Calculated properties

Fe3TlTe3 (P63/m), +2.4% uniaxial strain along [0001]
functional: CHGNet 0.3.0 (machine-learned potential)
atomic volume: 24 Å^3/atom
measured: unstrained Fe3TlTe3 (P63/m): volume 22.84 Å³/atom (diffraction)

MoNbN2 (P321)
functional: PBEsol
atomic volume: 11 Å^3/atom

LaLiMo2O8 (I-4), at 4 gigapascals
functional: PBE
atomic volume: 13 Å^3/atom

titanium dioxide (Fd-3m)
functional: r²SCAN
atomic volume: 12 Å^3/atom
measured: TiO2 (P42/mnm): volume 10.39 Å³/atom (300 K, diffraction)

CdPbTe2 (R-3m)
functional: r²SCAN
atomic volume: 31 Å^3/atom

C5Ta3TiV (I4mm)
functional: PBE
atomic volume: 11 Å^3/atom

gallium(III) sulfide (Imm2), at 2 gigapascals
functional: LDA
atomic volume: 20 Å^3/atom
measured: Ga2S3 (Cc) at ambient pressure: volume 21.34 Å³/atom (294 K, diffraction)

CoNiCuAl3 (Amm2)
functional: r²SCAN
atomic volume: 12 Å^3/atom

Mo4N4Ta3W (P4mm), biaxial ε∥ = +1.5%, (001) plane
functional: PET-MAD-S 1.6 (machine-learned potential)
atomic volume: 13 Å^3/atom

Al3In3N5P (P3m1), biaxial ε∥ = +1.5%, (0001) plane
functional: PET-MAD-S 1.6 (machine-learned potential)
atomic volume: 15 Å^3/atom

palladium ditelluride (P-3m1), +2% [1-100] uniaxial strain
functional: r²SCAN
atomic volume: 25 Å^3/atom
measured: unstrained PdTe2 (P-3m1): volume 23.90 Å³/atom (113 K, diffraction)

ordered CdS0.2Se0.4Te0.4 (R3m), biaxial ε∥ = -1.5%, (0001) plane
functional: Stillinger-Weber (force field)
atomic volume: 29 Å^3/atom